Compound  Symmetry  Case  Method  Remark  Result  measured
Sn3SiO8  R-3  +0.8% biaxial strain in the (0001) plane  GGA-PBEsol  -  hole eff. mass (directional harmonic avg.) 2.130 m₀; strain energy 1.890 meV/atom; mean in-plane stress (negative in compression) 4.076 GPa  -
tetragonal Ag₂Zn  I4/mmm  -  GGA-PBE  -  lattice constant a 2.915 Å; c-axis lattice parameter 11.79 Å; volumetric mass density 9.318 g/cm³; mean NN distance 2.790 Å  -
α-GaPO4  P3121  -1% biaxial strain in the (0001) plane  CHGNet 0.3.0 (machine-learned potential)  -  average volume per atom 13.7 Å³ per atom  unstrained GaPO4 (P3121): volume = 12.74 Å³/atom (293 K, diffraction)
Ga7AlSb8  Pmm2  -1.6% biaxial strain in the (001) plane  LDA  -  strain energy 4.267 meV/atom; mean in-plane stress (negative in compression) -1.575 GPa  -
trigonal CMo₃N₃Ti  P3m1  +2.25% shear strain between [1-100] and [0001]  LDA  -  mean density of states in a window of roughly ±0.2 eV centred on EF 0.304 states/eV per atom; strain energy 4.054 meV/atom; shear stress 5.896 GPa  -
Ge2SiC3  Cm  -  PW91  -  mean density of states in a window of roughly ±0.2 eV centred on EF 0.213 states/eV per atom  -
tetragonal CoFe₂Rh  P4/mmm  +1.12% shear strain between [100] and [001]  GGA-PBE  -  calculated E_gap 0.00 eV  -
CdHgMg2Se4  Pmm2  +3% shear strain between [010] and [100]  r²SCAN  -  calculated Eg (direct) 1.331 eV  -
calcite BLuO₃  R-3c  -1% biaxial strain in the (0001) plane  PBE+D3(BJ)  -  hole eff. mass (directional harmonic avg.) 1.311 m₀; strain energy 2.142 meV/atom; mean in-plane stress (negative in compression) -2.815 GPa  -
rhombohedral MgS₅Zn₄  R3m  -3% biaxial strain in the (0001) plane  PET-OMat-S (machine-learned potential)  -  average volume per atom 19.9 Å³ per atom  -
tetragonal O₄ScTa  I-4m2  -  vdW-DF2  -  calculated Eg (direct) 2.833 eV  -
rhombohedral C₅Si₄Ti  R3m  -2% biaxial strain in the (0001) plane  GGA-PBEsol  -  strain component in the direction normal to (0001) 0.672 %  -
SrLaGaO4  I4mm  -  GGA-PBE  -  average volume per atom 13.7 Å³ per atom  -
wurtzite GaBi  P63mc  at 2 GPa  vdW-DF-cx  -  mean density of states in a window of roughly ±0.2 eV centred on EF 0.044 states/eV per atom  -
In₄S₃Te  -  two-dimensional structure  GGA-PBE  -  lattice constant a 5.942 Å; b lattice parameter 8.117 Å; mean NN distance 2.598 Å; vertical distance between the top and bottom atoms 3.534 Å; shortest S–neighbor distance in the first coordination shell 2.546 Å; longest S–neighbour distance in the first coordination sphere 2.603 Å  -
tetragonal Ca₂Cd₆GeSi  P4mm  -2.4% uniaxial strain along [001], other dimensions held  GGA-PBEsol  -  mean NN distance 2.735 Å; shortest Ge–neighbor distance in the first coordination shell 2.539 Å; longest Ge–neighbour distance in the first coordination sphere 2.730 Å  -
orthorhombic MoS₈W₃  Imm2  -2% biaxial strain in the (010) plane  PBE+D3(BJ)  -  hole eff. mass (directional harmonic avg.) 0.751 m₀; strain energy 13.83 meV/atom; mean in-plane stress (negative in compression) -6.428 GPa  -
tetragonal AgIr₂Ti  P4/mmm  -  PET-OMat-S (machine-learned potential)  -  G_VRH 103.8 GPa; Hill-averaged Young's modulus 268.5 GPa; single-crystal elastic constant C11 315.8 GPa; single-crystal elastic constant C12 148.6 GPa; single-crystal elastic constant C13 178.6 GPa; single-crystal elastic constant C33 303.8 GPa  -
tetragonal HfO₈Ru₂Ti  P4mm  -  mBJ  -  electron band mass 0.90 m₀  -
monoclinic Ge₂N₄Si  Cc  -  PET-MAD-S 1.6 (machine-learned potential)  -  average volume per atom 10.6 Å³ per atom  -
rhombohedral GaO₃Sc  R32  -  SevenNet-l3i5 (machine-learned potential)  -  B0 181 GPa  -
Ni3Au  Imm2  -  EAM (force field)  -  B0 140 GPa  -
tetragonal CsLaS₆Sn₂  P4/mmm  -  GGA-PBEsol  -  mean density of states in a window of roughly ±0.2 eV centred on EF 0.173 states/eV per atom  -
AgBiV4O12  P-1  -  PBE+U  -  average volume per atom 15.4 Å³ per atom  -
LiAlPBr  R3m  -  GGA-PBEsol  -  ΔHf -0.24 eV/atom  -
HfPtS2Se2  P2/m  -  LDA  -  hole eff. mass (directional harmonic avg.) 0.487 m₀  -
tetragonal HgMgS₂  P-4m2  on the lattice of CdHgS2  GGA-PBEsol  -  hole eff. mass (directional harmonic avg.) 0.327 m₀; G_VRH 18.30 GPa; Hill-averaged Young's modulus 48.58 GPa; single-crystal elastic constant C11 78.73 GPa; single-crystal elastic constant C12 24.30 GPa  -
GaAl6PAs6  Imm2  -  WC  doubtful  electron band mass 0.35 m₀  -
trigonal GeSi₂Sn  P3m1  -2.25% uniaxial strain along [1-100], other dimensions held  r²SCAN  -  calculated E_gap 0.00 eV  -
cubic FeTe₃Y  Pm-3m  -  PET-OMat-S (machine-learned potential)  without LO-TO splitting  highest Γ-point phonon frequency 199 1/cm  -
tetragonal CdIn₂Se₄  P-42m  +2.25% shear strain between [110] and [001]  GGA-PBEsol  -  min. optical phonon freq. at Γ (imag. as negative) 50.60 1/cm  -
TiSiC2  P3m1  -1.5% biaxial strain in the (0001) plane  r²SCAN  -  hole eff. mass (directional harmonic avg.) 0.673 m₀; strain energy 7.557 meV/atom; mean in-plane stress (negative in compression) -6.498 GPa  -